Calculated properties

Crystal  Symmetry  System  Method  Remark  Calculated band gap [eV]  measured
SnSi5C6  P3m1  at 5 GPa  DFT (PBEsol)  -  0.73  -
Cd2SSe  P3m1  -  HSE06@PBE  -  1.59  -
spinel cobalt gallate  -  -  DFT (PBEsol)  doubtful  0.71  optical gap 3.55 eV (spinel, single crystal, ellipsometry)
LiInO2 (lithium indium oxide)  P4/mmm  relaxed from P4mm  DFT (PBEsol)  -  0.00  LiInO2 (I41/amd): optical gap 4.0 eV (from a Tauc plot, at an unstated temperature, by diffuse reflectance, on a powder)
CdZnAsI  R3m  biaxially strained by -3% in the (0001) plane  HSE06 hybrid DFT  -  0.39  -
Ni6SiSe2  I4mm  -  DFT (PBE)  -  0.00  -
CeZrNi4  F-43m  uniaxial [111] strain of +2%  DFT (PBEsol)  -  0.00  -
AgCuIn  Cm  -  r2SCAN meta-GGA  -  0.00  -
HgCl2 (mercuric chloride)  Cmce  -  HSE06@PBE  -  4.01  HgCl2 (Pnma): band gap 4.4 eV
KCu3O2  R-3m  using the AgCu3O2 cell parameters  LDA (VWN)  -  2.13  -
ordered RuGe0.5Si0.5  P21  uniaxial [010] strain of +1.6%  HSE06@PBE  doubtful: the step to a band edge, which was taken from another method's bands, may not hold here  0.17  unstrained RuGe0.5Si0.5 (alloy, P213): band gap 0.2 eV (electrical transport)
TaVN2  P-6m2  using the TaNbN2 cell parameters  DFT (PBE)  -  0.00  -